CoNiFeCu (space group Pmm2), +3% biaxial strain in the (001) plane by PBEsol => maximum first-shell bond length around copper 2.542 Å, lattice strain perpendicular to the (001) planes -2.203 %
ScNbBi (space group I4/mmm) by PBEsol => formation energy from the elements -0.39 eV atom⁻¹
LaNbP2 (space group R-3m) by RPA@r²SCAN (remark: doubtful: it includes the strain energy of another functional's geometry) => formation energy from the elements -1.14 eV atom⁻¹
Ag2Al2SeS3 (space group C2) by PET-MAD-S 1.6 (machine-learned potential) => B_0 61 GPa
arsenic selenide (space group C2/m), +1% uniaxial strain along [010] by HSE06+D3 => cell volume per atom 24.2 Å^3/atom; vs observed: unstrained As2Se3 (C2/m): volume 23.13 Å³/atom (diffraction)
LiTlO (space group Pmmn) by HSE06+D3 => calculated energy gap 1.20 eV
TaMo3Ni2Co2 (space group Fmm2) by r²SCAN+rVV10 => calculated energy gap 0.00 eV
NbMo2Se4Te2 (space group P-6m2), +1.6% uniaxial strain along [11-20] by HSE06+D3(BJ) => maximum site-projected spin moment 0.354 Bohr magnetons
hcp copper (space group P6_3/mmc) by MACE-MPA-0 (machine-learned potential) => polycrystalline shear modulus in the Voigt-Reuss-Hill approximation 46.21 GPa, polycrystalline Young's modulus (Hill) 124.0 GPa, elastic stiffness constant C11 200.0 GPa, elastic stiffness constant C12 117.9 GPa, elastic stiffness constant C13 75.40 GPa, elastic stiffness constant C33 235.4 GPa; vs observed: Cu (fcc, Fm-3m): shear modulus 48 GPa, Young's modulus 125 GPa
TaOsAgO6 (space group P312), +2% biaxial strain in the (0001) plane by HSE06 => calculated energy gap 0.00 eV
K2NbRuO6 (space group Fm-3m) by MACE-MPA-0 (machine-learned potential) => cell volume per atom 12.8 Å^3/atom
Pb2HgSn3S6 (space group C2/m) by r2SCAN => CBM effective mass 0.19 m_0
MnMo (space group P4/nmm), on the lattice of MnCr by PBEsol => DOS within ~0.2 eV of E_F 1.257 states/eV per atom, mean Fermi speed 2.615 10⁵ m/s, spin polarisation in the vicinity of the Fermi level 36.26 %, maximum site-projected spin moment 0.763 Bohr magnetons
Ta3FePd (space group Cmme) by r2SCAN => cell volume per atom 16.2 Å^3/atom
In5BP3Sb3 (space group P3m1) by r²SCAN+D3(BJ) (remark: doubtful: it includes the strain energy of another functional's geometry) => formation energy from the elements 0.04 eV atom⁻¹
Ba4Co (space group Pm-3m) by HISS => lowest q = 0 optical phonon frequency ν_opt (minus sign if imaginary) 30.61 cm⁻¹
Zn6NPBi2 (space group Fm-3m) by HSE06 (remark: doubtful: it includes the strain energy of another functional's geometry) => formation energy from the elements 0.24 eV atom⁻¹
CaScS2 (space group R-3m) by PBEsol => formation energy from the elements -2.09 eV atom⁻¹
AgAu4SbSn2 (space group Pmm2) by SG4 => cell volume per atom 20.3 Å^3/atom
TaW3S4Se4 (space group Imm2), -2.4% biaxial strain in the (010) plane, other dimensions held by rVV10 => DOS within ~0.4 eV of E_F 0.346 states/eV per atom, strain energy 17.86 meV/atom, mean in-plane stress σ_∥ (positive = tensile) -6.009 GPa
In5PSb4 (space group I-4), at 3 GPa by HSE12 => calculated minimum direct energy gap 1.002 eV
KH2PO3Se (space group Cm) by HSE06@PBE => calculated minimum direct energy gap 5.201 eV
praseodymium oxysulfide (space group P-3m1), +0.5% biaxial strain in the (11-20) plane by SevenNet-l3i5 (machine-learned potential) => cell volume per atom 19.4 Å^3/atom
Ir2Co7Ni (space group P3m1), at 5 GPa by LDA => net magnetic moment μ 1.10 μB/atom
CrWN2 (space group Pmm2), +0.8% biaxial strain in the (001) plane by r²SCAN+rVV10 => DOS within ~0.2 eV of E_F 0.653 states/eV per atom, mean Fermi speed 3.247 10⁵ m/s
Ba2TiGeO6 (space group P4/mmm) by HSE12s => calculated minimum direct energy gap 4.342 eV, optical transition energy (median) 10.26 eV
Zr3TiSe8 (space group Cmmm) by HSE06 => calculated minimum direct energy gap 0.534 eV
AlSiO3 (space group P-31m) by GW (G0W0 from r²SCAN) => calculated energy gap 8.09 eV
CoPdB2 (space group Pmc21) by mBEEF => DOS within ~0.2 eV of E_F 0.524 states/eV per atom
CrMn2I6 (space group C2/m), +1% biaxial strain in the (001) plane, other dimensions held by vdW-DF => net magnetic moment μ 1.56 μB/atom
ZnSnSb2 (space group I-42d) by HSE06 => calculated minimum direct energy gap 0.498 eV; vs observed: band gap 0.4 eV (chalcopyrite, 298 K)
Cr4Al11 (space group P-1), at 12 GPa by PBEsol (remark: doubtful: the cells may differ in a second way, such as a distortion that only some of them made, so their differences needn't come from the stated change) => cell volume per atom 13.1 Å^3/atom